| formula | space group | measured | theory | remark | result |
|---|---|---|---|---|---|
| FeMnSi | P3m1, #156 | - | DFT-r2SCAN | the magnetic order is undecided | largest atomic moment 2.65 μB; magnetisation 0.37 T; size of the spin polarisation at Fermi level 99 % |
| F$_{48}$FeGe$_{3}$S$_{8}$ | C2/m, #12 | - | r2SCAN+rVV10 | the magnetic order is undecided | largest atomic moment 3.13 μB; magnetisation 0.06 T; lead of parallel spins over the best other order 0.0 meV per magnetic atom |
| Fe7Ni | Im-3m | - | DFT-r2SCAN | - | largest atomic moment 2.88 μB; magnetisation 2.46 T; size of the spin polarisation at Fermi level 15 %; lead of parallel spins over the best other order 170 meV per magnetic atom |
| Co$_{3}$Mg$_{2}$Si | P6$_{3}$/mmc, #194 | - | DFT-r2SCAN | - | largest atomic moment 1.64 μB; magnetisation 0.00 T; size of the spin polarisation at Fermi level 0.00 %; lead of parallel spins over the best other order -18 meV per magnetic atom |
| BaO$_{6}$SrWY | P-1, #2 | - | r2SCAN+rVV10 | the magnetic order is undecided | largest atomic moment 0.46 μB; magnetisation 0.08 T; lead of parallel spins over the best other order 3 meV per magnetic atom |
| WMn2Ni9 | P4/mmm | - | DFT-r2SCAN | - | largest atomic moment 3.67 μB; magnetisation 0.00 T; size of the spin polarisation at Fermi level 0.00 %; lead of parallel spins over the best other order -4 meV per magnetic atom |
| Al$_{15}$O$_{32}$Sn$_{8}$W | P1, #1 | - | DFT-r2SCAN | - | largest atomic moment 0.83 μB; magnetisation 0.04 T |
| LaCu3Ni4O12 | Im-3 | - | DFT-r2SCAN | - | largest atomic moment 0.93 μB; magnetisation 0.25 T; size of the spin polarisation at Fermi level 100 %; lead of parallel spins over the best other order 19 meV per magnetic atom |
| InMn$_{7}$N$_{2}$ | P4/mmm, #123 | - | DFT-r2SCAN | - | largest atomic moment 4.04 μB; magnetisation 0.23 T; size of the spin polarisation at Fermi level 23 %; lead of parallel spins over the best other order -85 meV per magnetic atom |
| Ag$_{32}$MoSe$_{32}$Sn$_{7}$ | Cm, #8 | - | r2SCAN+rVV10 | the magnetic order is undecided | largest atomic moment 1.24 μB; magnetisation 0.01 T; lead of parallel spins over the best other order 0.0 meV per magnetic atom |
| FeNaO$_{6}$Te$_{2}$ | Pbca, #61 | - | r2SCAN+U | - | largest atomic moment 3.96 μB; magnetisation 0.00 T; lead of parallel spins over the best other order -13 meV per magnetic atom |
| O$_{40}$Sn$_{3}$Ti$_{16}$W | P1, #1 | - | DFT-r2SCAN | the magnetic order is undecided | largest atomic moment 0.43 μB; magnetisation 0.03 T; size of the spin polarisation at Fermi level 55 % |
| NiO$_{6}$Si$_{2}$Zn | C2/c, #15 | - | DFT-HSE06 | the magnetic order is undecided | largest atomic moment 1.73 μB; magnetisation 0.00 T; lead of parallel spins over the best other order -1 meV per magnetic atom |
| HfNi$_{2}$Si | P6$_{3}$/mmc, #194 | - | DFT-r2SCAN | the magnetic order is undecided | largest atomic moment 0.08 μB; magnetisation 0.04 T; lead of parallel spins over the best other order 0.0 meV per magnetic atom |
| Ag$_{2}$F$_{6}$Mn | P-3m1, #164 | - | DFT-r2SCAN | - | largest atomic moment 2.46 μB; magnetisation 0.00 T; lead of parallel spins over the best other order -0.8 meV per magnetic atom |
| monoclinic potassium chromium trifluoride | - | ordered moment = 3.34 μB (monoclinic perovskite (I112/m), for Cr, 10 K, neutron powder diffraction) | r2SCAN+U | - | largest atomic moment 3.11 μB; magnetisation 0.00 T; lead of parallel spins over the best other order -2 meV per magnetic atom |
| B$_{4}$Co$_{4}$Gd | P4$_{2}$/nmc, #137 | - | DFT-r2SCAN | - | largest atomic moment 6.96 μB; magnetisation 1.28 T; size of the spin polarisation at Fermi level 63 %; lead of parallel spins over the best other order 11 meV per magnetic atom |
| O$_{28}$Ta$_{8}$WZn$_{7}$ | P1, #1 | - | DFT-r2SCAN | the magnetic order is undecided | largest atomic moment 0.83 μB; magnetisation 0.04 T; lead of parallel spins over the best other order 0.0 meV per magnetic atom |
| Bi$_{4}$Fe$_{3}$MnO$_{12}$ | P1, #1 | - | DFT-r2SCAN | - | largest atomic moment 3.75 μB; magnetisation 0.05 T; lead of parallel spins over the best other order -167 meV per magnetic atom |
| LiMnO$_{6}$Si$_{2}$ | P-1, #2 | - | r2SCAN+U | - | largest atomic moment 3.31 μB; magnetisation 0.00 T; lead of parallel spins over the best other order -6 meV per magnetic atom |
| AlCeCu$_{4}$ | Cmmm, #65 | - | DFT-PBEsol | - | largest atomic moment 0.45 μB; magnetisation 0.07 T; size of the spin polarisation at Fermi level 39 %; lead of parallel spins over the best other order 4 meV per magnetic atom |
| VMo7(P2O7)8 | P-1 | - | r2SCAN+U | - | largest atomic moment 1.15 μB; magnetisation 0.17 T; lead of parallel spins over the best other order 2 meV per magnetic atom |
| CoGe$_{2}$O$_{6}$Sr | C2/c, #15 | - | DFT-r2SCAN | - | largest atomic moment 2.59 μB; magnetisation 0.00 T; lead of parallel spins over the best other order -5 meV per magnetic atom |
| kagome Fe$_{3}$Sn$_{2}$ | - | ordered moment = 2.02 μB (rhombohedral, for Fe, 4.2 K), net moment = 1.18 μB/atom (roughly, at 5 K) | DFT-r2SCAN | - | largest atomic moment 2.64 μB; magnetisation 1.04 T; size of the spin polarisation at Fermi level 23 %; lead of parallel spins over the best other order 10 meV per magnetic atom |